Simulation summary

We ran DFT-LDA on HfTaSeTe3 (No. 6) (+2% biaxial strain in the (001) plane) and found that its D(E) averaged from about 0.2 eV below to about 0.2 eV above E_F is 0.514 states/eV per atom. When In5AlP5Sb (No. 25) (+1% uniaxial strain along [100]) is calculated with DFT (PBEsol), the V/N is 25.9 Å³ per atom. We ran r2SCAN meta-GGA on Na4Mn3ZnF12 (sodium manganese zinc fluoride) (No. 229) and found that its largest on-site spin moment is 4.600 μ_B. We ran HSE12+SOC on iridium diselenide (No. 205) and found that its V/N is 18.0 Å³ per atom. Experiment gives IrSe2 (Pnma) a volume of 19.35 Å³/atom (diffraction). When Cs2CuMnI5Cl (No. 42) (spins up-up-down) is calculated with PBEsol+U, the magnetic moment per atom is 0.13 Bohr magnetons per atom. We ran DFT (PBEsol) on Al4W2Mo3 intermetallic (No. 164) and found that its V/N is 15.1 Å³ per atom. When Ba2CaTcO6 (barium calcium technetium oxide) (No. 87) is calculated with r2SCAN meta-GGA, the D(E) averaged from about 0.2 eV below to about 0.2 eV above E_F is 0.560 states/eV per atom. When Au5Cu3 intermetallic (No. 107) is calculated with r2SCAN meta-GGA, the V/N is 15.4 Å³ per atom. When Hf2FeIr2NiAl2 (No. 115) is calculated with DFT (PBEsol), the θ_D from the mean sound velocity is 315.3 K. When MoMnAs (molybdenum manganese arsenide) (No. 129) is calculated with EV93, the magnetic moment per atom is 0.00 Bohr magnetons per atom. When Sc8AsP5Te2 (Immm) is calculated with HSEsol, the theoretical bandgap energy is 0.00 eV. When Pb2CaNBi (No. 123) is calculated with PET-OMat-S (machine-learned potential), the elastic stiffness c44 is 22.16 GPa, the VRH Poisson's ratio is 0.341, the polycrystalline longitudinal sound velocity is 2.966 km s⁻¹, the speed of sound (shear waves, polycrystal) is 1.457 km s⁻¹ and the θ_D from the mean sound velocity is 164.5 K. When V2MoGe6 (vanadium molybdenum germanide) (No. 21) is calculated with r2SCAN meta-GGA, the bulk modulus B is 157 GPa. We ran WC on LiAg2TaSe4 (lithium silver tantalum selenide) (No. 5) (remark: doubtful: it includes the strain energy of another functional's geometry) and found that its total energy with respect to the P-42m-ordered phase is 163.2 meV/atom. We ran HSE06 hybrid DFT on PbSrInSbO6 (No. 216) and found that its theoretical bandgap energy is 3.22 eV. We ran HSE06 hybrid DFT on Sr2CaGa2As4 (strontium calcium gallium arsenide) (No. 12) (-3.6% biaxial strain in the (001) plane, other dimensions held) and found that its theoretical lowest direct band-gap energy E_dir is 0.482 eV. When Ti2AlO5 (Cmcm) is calculated with SG4, the D(E) averaged from about 0.4 eV below to about 0.4 eV above E_F is 0.444 states/eV per atom. We ran r2SCAN meta-GGA on PbGe3C2 (No. 156) (-2.25% biaxial strain in the (11-20) plane, other dimensions held) and found that its D(E) averaged from about 0.2 eV below to about 0.2 eV above E_F is 0.099 states/eV per atom, its strain energy per atom is 14.21 meV/atom and its avg. in-plane stress (+ = tension) is -5.771 GPa. We ran HSE06 hybrid DFT on Nb16CuPt (Cmmm) (+1.6% biaxial strain in the (010) plane) and found that its V/N is 17.5 Å³ per atom. We ran DFT (PBEsol) on Ag5Pt4Ni (Pmmm) and found that its lowest q = 0 optical phonon frequency ν_opt (minus sign if imaginary) is 17.80 1/cm. We ran BEEF-vdW on Zr2SiC (No. 194) and found that its D(E) averaged from about 0.2 eV below to about 0.2 eV above E_F is 0.372 states/eV per atom. When 2H beta-gallium selenide (-1% uniaxial strain along [0001]) is calculated with r2SCAN+D3(BJ), the V/N is 24.3 Å³ per atom. In experiments on unstrained GaSe (P63/mmc), the volume is 24.13 Å³/atom (diffraction). When Cs2SeS2 (Cmc21) (-2% uniaxial strain along [001]) is calculated with DFT (PBEsol), the electron effective mass is 0.56 mₑ. We ran r2SCAN meta-GGA on C22H16N2 (P21/c) and found that its theoretical lowest direct band-gap energy E_dir is 2.345 eV.